Task: estimate the DFT (LDA) result for orthorhombic Ta-Ir-Cu compound TaIrCu (space group #44).
Answer: DOS near EF (about ±0.2 eV) 0.536 states/eV per atom and Fermi-surface average of vF 4.643 10⁵ m/s

Q: What does DFT (LDA) give for hexagonal molybdenum nickel arsenide MoNiAs (space group #189) (remark: doubtful: the average over energy may be far from the value at the Fermi level itself, and can even change the other way)?
A: The DOS near EF (about ±0.2 eV) is 0.827 states/eV per atom.

Q: What does DFT-r2SCAN give for Na2MoBr6 (space group R-3)?
A: The DOS near EF (about ±0.2 eV) is 0.376 states/eV per atom, the spin polarization around the Fermi energy is 100 % and the maximum atom-resolved spin moment is 1.687 μ_B.

Q: What does HSEsol give for tetragonal barium platinum zinc silicide BaPtZn2Si (space group #107)?
A: The DOS near EF (about ±0.2 eV) is 0.344 states/eV per atom.

Experiment gives Fe3Si (Fm-3m) an ordered moment of 1.35 μB (DO3 ordered, for Fe, polarized neutron diffraction).
Q: What does HISS give for gupeiite (triiron silicide)?
A: The DOS near EF (about ±0.2 eV) is 0.656 states/eV per atom, the spin polarization around the Fermi energy is -69.23 % and the maximum atom-resolved spin moment is 3.051 μ_B.

Task: estimate the DFT-r2SCAN result for trigonal NbHf2SiC4 (space group #156).
Answer: DOS near EF (about ±0.2 eV) 0.407 states/eV per atom

Task: estimate the optB88-vdW result for TiTaGaC (space group P-3m1) (+3% biaxial strain in the (0001) plane).
Answer: DOS near EF (about ±0.2 eV) 0.350 states/eV per atom, strain energy per atom 24.98 meV/atom and mean in-plane normal stress in the tension-positive convention 8.999 GPa

Q: What does DFT-PBEsol give for hexagonal Ni6BSi2 (space group #189)?
A: The DOS near EF (about ±0.2 eV) is 0.458 states/eV per atom.

Task: estimate the WC result for trigonal indium aluminum phosphide In2AlP3 (space group #164) (-3% isotropic strain within the (0001) plane).
Answer: DOS near EF (about ±0.2 eV) 0.490 states/eV per atom

Task: estimate the HSE12s result for LaCuZn2 (space group R3m).
Answer: DOS near EF (about ±0.2 eV) 0.671 states/eV per atom and Fermi-surface average of vF 4.490 10⁵ m/s

Q: What does DFT-r2SCAN give for tetragonal hafnium cobalt germanide HfCoGe2 (space group #129) (+4.5% isotropic strain within the (110) plane)?
A: The DOS near EF (about ±0.2 eV) is 0.456 states/eV per atom, the strain energy per atom is 54.37 meV/atom and the mean in-plane normal stress in the tension-positive convention is 11.33 GPa.

Q: What does DFT (LDA) give for trigonal SnTaS3Se (space group #156)?
A: The DOS near EF (about ±0.2 eV) is 0.341 states/eV per atom.

Q: What does DFT (LDA) give for trigonal tin cadmium sulfide SnCdS2 (space group #156) (with the lattice vectors of SnHgS2) (remark: doubtful: it relaxed to a cell whose proportions differ from the given one's by over 8%)?
A: The DOS near EF (about ±0.2 eV) is 0.199 states/eV per atom and the Fermi-surface average of vF is 3.579 10⁵ m/s.

Task: estimate the vdW-DF2 result for trigonal La-Sn compound LaSn2 (space group #164).
Answer: DOS near EF (about ±0.2 eV) 0.827 states/eV per atom and Fermi-surface average of vF 4.981 10⁵ m/s

Task: estimate the optB88-vdW result for CuGeSiP3 (space group Cm).
Answer: DOS near EF (about ±0.2 eV) 0.072 states/eV per atom

Q: What does SCAN give for trigonal magnesium yttrium silver silicide MgYAg2Si2 (space group #164)?
A: The DOS near EF (about ±0.2 eV) is 0.305 states/eV per atom.